{"formula": "orthorhombic Al2 Mg1 O6 Zr1", "sg": "Pmma, #51", "case": "Pmma-ordered, unlike-pair fraction 67%", "xc": "rigid-ion Morse (force field)", "volume per atom [Å³ per atom]": 9.7}
{"formula": "alpha-Ti", "xc": "GFN1-xTB (tight binding)", "stiffness matrix element C44 [GPa]": 46.84, "experiment": "C44 = 46.7 GPa (hcp)"}
{"formula": "CuPt-type Ga2AsSb", "case": "lattice fixed to that of Al2AsSb", "xc": "DFT-PBE", "lowest zone-centre optic mode frequency (negative when imaginary) [cm-1]": 48.78}
{"formula": "2H-WS2", "sg": "P63/mmc", "case": "+3% biaxial strain in the (0001) plane", "xc": "DFT (LDA)", "remark": "without LO-TO splitting", "top zone-centre optical mode [cm-1]": 427, "experiment": "WS2 (P63/mmc): highest zone-centre phonon = 438 cm⁻¹ (at 300 K, by infrared reflectance, on a pressed pellet)"}
{"formula": "B1 PbSe", "xc": "rev-vdW-DF2", "computed minimum vertical band gap [eV]": 0.346, "experiment": "smallest direct gap = 0.29 eV (rocksalt, 300 K)"}
{"formula": "tetragonal Cd1 Cs1 Sb1", "sg": "P4/nmm, #129", "xc": "vdW-DF-cx", "lowest zone-centre optic mode frequency (negative when imaginary) [cm-1]": 32.32}
{"formula": "cubic BaSnO3", "sg": "Pm-3m", "case": "started as P4mm", "xc": "PW91", "computed VBM–CBM gap [eV]": 0.81, "experiment": "band gap = 3.1 eV (perovskite)"}
{"formula": "PtPdZn2", "sg": "Pmmm", "case": "+2% biaxial strain in the (001) plane, other dimensions held", "xc": "DFT-PBEsol", "average distance from each atom to its closest neighbor [Å]": 2.678, "d_min(Pt–first shell) [Å]": 2.677, "maximum distance from Pt to its first-shell neighbors [Å]": 2.902}